{"compound": "ZrHfNbN3", "space_group": "No. 156", "method": "HSE12s", "theoretical energy gap [eV]": 0.00}
{"compound": "Mg2Cd3Te5", "space_group": "No. 160", "system": "ε_biax = -2% in the (10-10) plane", "method": "r²SCAN", "theoretical energy gap [eV]": 1.63, "measured": "Cd0.6Mg0.4Te (alloy, F-43m): band gap = 2.35 eV (film, 5 K)"}
{"compound": "HgHfF6", "space_group": "No. 148", "method": "HSE06", "theoretical energy gap [eV]": 5.81}
{"compound": "scandium antimonide", "space_group": "No. 194", "system": "pressurized to 1 GPa", "method": "HSEsol", "theoretical energy gap [eV]": 0.00}